Computed values

[DFT (PBEsol)] zinc-blende Si0.5Ge0.5: νH = 0.213, Vickers hardness HV from an empirical formula = 8.681 GPa, longitudinal sound velocity vl (polycrystalline) = 6.329 km s⁻¹, polycrystalline transverse sound velocity = 3.822 km s⁻¹, Debye temperature ΘD from the average sound velocity = 454.2 K
[DFT (r2SCAN)] cubic lead(II) titanate in Pm-3m: νH = 0.273, longitudinal sound velocity vl (polycrystalline) = 6.324 km s⁻¹, polycrystalline transverse sound velocity = 3.534 km s⁻¹, Debye temperature ΘD from the average sound velocity = 509.1 K; vs lab value: PbTiO3 (perovskite, P4mm): Poisson's ratio = 0.2 (ceramic, approximate); PbTiO3 (P4mm): Debye temperature = 337 K (polycrystal, calorimetric, specific heat)
[DFT (r2SCAN)] cubic Laves phase yttrium dialuminide: νH = 0.191, longitudinal sound velocity vl (polycrystalline) = 6.661 km s⁻¹, polycrystalline transverse sound velocity = 4.115 km s⁻¹, Debye temperature ΘD from the average sound velocity = 496.3 K; vs lab value: Debye temperature = 289 K (MgCu2 type, from Bloch-Grüneisen fit to resistivity, Bloch-Grüneisen resistivity fit)
[DFT (r2SCAN)] Cs2NaYCl6 in Fm-3m: νH = 0.258, longitudinal sound velocity vl (polycrystalline) = 3.530 km s⁻¹, polycrystalline transverse sound velocity = 2.018 km s⁻¹, Debye temperature ΘD from the average sound velocity = 212.7 K
[DFT (PBE)] epsilon-iron monosilicide in P213: νH = 0.236, longitudinal sound velocity vl (polycrystalline) = 7.988 km s⁻¹, polycrystalline transverse sound velocity = 4.693 km s⁻¹, Debye temperature ΘD from the average sound velocity = 696.4 K; vs lab value: Debye temperature = 520 K
[DFT (r2SCAN)] alpha-Sn in Fd-3m: νH = 0.256, Vickers hardness HV from an empirical formula = 3.821 GPa, longitudinal sound velocity vl (polycrystalline) = 3.723 km s⁻¹, polycrystalline transverse sound velocity = 2.131 km s⁻¹, Debye temperature ΘD from the average sound velocity = 214.7 K; vs lab value: Debye temperature = 210 K (gray); Sn (I41/amd): Poisson's ratio = 0.33 (293 K, annealed), longitudinal speed of sound = 3320 m/s (298 K, rolled), transverse speed of sound = 1.67 km/s (polycrystal, 295 K); Sn (body-centred tetragonal, I41/amd): Vickers hardness = 5.2 kgf/mm²
[MACE-MPA-0 (machine-learned potential)] cubic barium metatitanate, Pmmm initial structure: νH = 0.247, longitudinal sound velocity vl (polycrystalline) = 7.268 km s⁻¹, polycrystalline transverse sound velocity = 4.212 km s⁻¹, Debye temperature ΘD from the average sound velocity = 590.3 K; vs lab value: BaTiO3 (P4mm): Poisson's ratio = 0.34 (ceramic, 298 K, about 99% dense, ultrasonic), longitudinal speed of sound = 5470 m/s (298 K, poled ceramic, along poling axis, constant D (piezoelectrically stiffened)), transverse speed of sound = 2.9 km/s
[DFT (PBEsol)] Fe3GaN in Pm-3m: νH = 0.268, longitudinal sound velocity vl (polycrystalline) = 7.589 km s⁻¹, polycrystalline transverse sound velocity = 4.271 km s⁻¹, Debye temperature ΘD from the average sound velocity = 656.9 K
[DFT (PBEsol)] cubic lithium lead hydride (LiPbH3) in Pm-3m: νH = 0.290, longitudinal sound velocity vl (polycrystalline) = 3.337 km s⁻¹, polycrystalline transverse sound velocity = 1.815 km s⁻¹, Debye temperature ΘD from the average sound velocity = 275.6 K
[DFT (PBE)] cubic tin carbide (SnC7) in P-43m: νH = 0.204, Vickers hardness HV from an empirical formula = 29.48 GPa, longitudinal sound velocity vl (polycrystalline) = 10.08 km s⁻¹, polycrystalline transverse sound velocity = 6.147 km s⁻¹, Debye temperature ΘD from the average sound velocity = 1005 K, hole effective mass mh* harmonically averaged over directions = 0.370 m0
[DFT (PBE)] CsCl-type IrAl: νH = 0.329, longitudinal sound velocity vl (polycrystalline) = 5.134 km s⁻¹, polycrystalline transverse sound velocity = 2.592 km s⁻¹, Debye temperature ΘD from the average sound velocity = 361.2 K
[WC] NaCl-type barium monoselenide: νH = 0.259, longitudinal sound velocity vl (polycrystalline) = 3.744 km s⁻¹, polycrystalline transverse sound velocity = 2.135 km s⁻¹, Debye temperature ΘD from the average sound velocity = 215.1 K
[r2SCAN+D4] cubic dicesium telluride in Fm-3m: νH = 0.355, longitudinal sound velocity vl (polycrystalline) = 2.185 km s⁻¹, polycrystalline transverse sound velocity = 1.036 km s⁻¹, Debye temperature ΘD from the average sound velocity = 88.92 K
[DFT (LDA)] AlN in Fm-3m: νH = 0.151, longitudinal sound velocity vl (polycrystalline) = 12.03 km s⁻¹, polycrystalline transverse sound velocity = 7.711 km s⁻¹, Debye temperature ΘD from the average sound velocity = 1256 K; vs lab value: AlN (P63mc): Poisson's ratio = 0.238 (ceramic, hot pressed, 1% porosity), longitudinal speed of sound = 10.73 km/s (ceramic, sample density 3.254 g/cm3), transverse speed of sound = 6360 m/s, Debye temperature = 970 K (300 K)
[DFT (PBE)] cubic cadmium tantalum oxide (CdTaO3) in Pm-3m: νH = 0.363, longitudinal sound velocity vl (polycrystalline) = 5.634 km s⁻¹, polycrystalline transverse sound velocity = 2.612 km s⁻¹, Debye temperature ΘD from the average sound velocity = 371.8 K
[DFT (PBE)] cubic aluminum monophosphide, using the GaP cell parameters: νH = 0.253, longitudinal sound velocity vl (polycrystalline) = 7.893 km s⁻¹, polycrystalline transverse sound velocity = 4.539 km s⁻¹, Debye temperature ΘD from the average sound velocity = 544.4 K; vs lab value: unstrained AlP (F-43m): Debye temperature = 687 K (300 K)